Calculated properties

When Ru3Co2Ga5 (space group R-3m, no. 166) is calculated with PBEsol, the theoretical energy band gap is 0.00 eV.
When Cs2LiAlH6 (space group Fm-3m, no. 225) is calculated with SevenNet-l3i5 (machine-learned potential), the minimum optical phonon frequency ω_min at the Γ point (imaginary modes negative) is -239.1 1/cm.
We ran r2SCAN on ZrSiC2 (space group P6_3mc, no. 186) and found that its electron effective mass is 0.25 m_0.
We ran HSE06@PBE on an atomically thin sheet of MoSTe (uniaxial strain of -2% parallel to the shortest primitive vector) and found that its theoretical energy band gap is 1.58 eV.
When GaAlNAs (space group P3m1) (-2.4% biaxial strain in the (0001) plane, other dimensions held) is calculated with LDA, the electronic DOS in a window of about ±0.2 eV centered on the Fermi energy is 0.155 states/eV per atom.
When CsRbMgSe2 (space group P-4m2, no. 115) is calculated with PBEsol, the volume per atom is 34.5 Å3/atom.
When WMoRuCo (space group Pmmm, no. 47) (keeping the NbMoRuCo lattice) is calculated with TPSS, the electronic DOS in a window of about ±0.2 eV centered on the Fermi energy is 0.798 states/eV per atom, the ⟨vF⟩ is 5.262 10⁵ m/s and the maximum local spin moment is 0.000 μ_B.
When YInN2 (space group P3m1, no. 156) is calculated with PBEsol, the Voigt–Reuss–Hill shear modulus is 94.49 GPa, the Young's modulus (Voigt–Reuss–Hill average) is 239.6 GPa, the highest Γ-point phonon frequency of the simulation cell is 570.8 1/cm, the energy relative to the P-3m1 ordering is -8.020 meV/atom, the VRH Poisson's ratio is 0.268 and the longitudinal acoustic velocity (polycrystalline average) is 6.444 km/s.
We ran PBE+D3(BJ) on BiTeCl (space group P6_3mc, no. 186) (under biaxial strain of +1.5% in the (0001) plane) and found that its theoretical energy band gap is 1.07 eV. In the lab, unstrained BiTeCl (polar hexagonal layered, P63mc) shows a band gap of 0.7 eV (optical spectroscopy).
When Li2ClF (space group P4/mmm) is calculated with LDA, the theoretical energy band gap is 6.10 eV.
When Ga2O3 (space group C2/c) (on the lattice of Ru2O3) is calculated with PBE, the theoretical energy band gap is 1.60 eV. As measured, unstrained Ga2O3 (C2/m) has a band gap of 4.9 eV (bulk).
When TiSiN2O (space group P21) is calculated with r2SCAN0, the theoretical energy band gap is 4.76 eV.
When BeY3PS4 (space group P-43m, no. 215) is calculated with HSE06, the theoretical energy band gap is 2.50 eV.
We ran WC on Ag2NiSn (space group F-43m, no. 216) (uniaxially strained by -1% along [001]) and found that its volume per atom is 16.5 Å3/atom.
We ran LDA on an atomically thin sheet of SnPtSe4 (+1.2% in-plane uniaxial strain perpendicular to the shortest lattice vector) and found that its conduction band minimum below the vacuum level is 4.84 eV.
We ran MS2 on Hf2Nb3C2N3 (space group C2/m, no. 12) and found that its theoretical energy band gap is 0.00 eV.